Calculated properties

derived from AFQMC on cohesion (with the RPA's size correction) gives Ba2ZnTeO6 in Fm-3m a correlation contribution to the cohesive energy of 2.15 eV per atom.
DD-r²SCANH with spin-orbit coupling predicts that zircon-type HfO4Si has an excess of the least direct gap over the band gap by DD-r2SCANH of 0.40 eV.
r²SCAN gives Ca2O9Sc4Sr in R32 a density of 3.89 g/cm³ and a cohesive energy of 6.51 eV/atom.
r²SCAN+rVV10 predicts that Ga2SnTe in I-42d has a net moment of 0.00 μB per atom.
r²SCAN predicts that Ga3Mn2 in I4/mmm has a largest atomic moment of 3.29 μB, a magnetisation of 0.00 T, a size of the spin polarisation at Fermi level of 0.00 % and a lead of parallel spins over the best other order of -35 meV per magnetic atom.
r²SCAN gives BaPd2In in Pmmn an energy of formation of -0.70 eV per atom.
r²SCAN+rVV10 gives γ-BrCu in F-43m a bulk modulus of 54 GPa. In experiments on BrCu (F-43m), the bulk modulus is 36.6 GPa (powder, high-pressure neutron diffraction).
r²SCAN gives CCr2 in Pbcn (treated as non-magnetic) a volume of 9.7 Å³ per atom.
r²SCAN+rVV10 gives the (110) surface of Mg2SnSiN4 in I-42m (remark: may be polar) a surface energy of 2.49 J/m².
r²SCAN predicts that O4RuZn in Cmmm has an energy of formation of -1.09 eV per atom.
r²SCAN predicts that CoH3Rb in P6_3/mmc has an energy of formation of -0.22 eV per atom.
r²SCAN predicts that MnFeCoGe in F-43m has a shear modulus of 97 GPa and a Young's modulus of 251 GPa.
r²SCAN gives Li4PdAl3 in P-4m2 a net moment of 0.00 μB per atom.
r²SCAN+rVV10 predicts that AsKZn in P6_3/mmc has a shear modulus of 28 GPa and a Young's modulus of 67 GPa.
r²SCAN+rVV10 predicts that the (100) surface of AsSeSi in C2/m has an ionization potential of 5.02 eV.
a photovoltaic cell's simulation (drift-diffusion, with HSE06's gap and AMSET on r²SCAN's bands) gives chalcopyrite CuGaSe2 in I-42d a cell efficiency under the laser at 520 nm of 33.5 %, a fill factor under the laser at 520 nm of 83 %, a short-circuit current per watt under the laser at 520 nm of 401 mA/W and an open-circuit voltage under the laser at 520 nm of 1.00 V.
HSE gives CsHSeO4 in P21/c a theoretical least direct gap of 5.97 eV.
r²SCAN gives Fe3B2 in P4/mbm a bulk modulus of 235 GPa.
r²SCAN gives Ca2(O2)Cl2 in C2/m an energy of formation of -2.43 eV per atom.
HSE predicts that palmierite-type Ba3O8P2 has an energy of formation of -3.01 eV per atom. Experiment gives it a formation enthalpy of -4174 kJ/mol (298.15 K).
r²SCAN gives Mn2Pd3 in Cmmm a net moment of 0.00 μB per atom.
r²SCAN with spin-orbit coupling gives Au3Bi4La3 in I-43d a spin splitting at the valence edge in r2SCAN of 25 meV, a spin splitting at the conduction edge in r2SCAN of 0.000 meV and a valley splitting of the valence edge in r2SCAN of 0.000 meV.
r²SCAN gives Gd3O6Y in R-3 a density of 7.00 g/cm³, an energy above competing phases of 15 meV/atom and a cohesive energy of 7.06 eV/atom.
r²SCAN+rVV10 predicts that Bi2O2S in Pnnm has a theoretical band gap of 1.17 eV.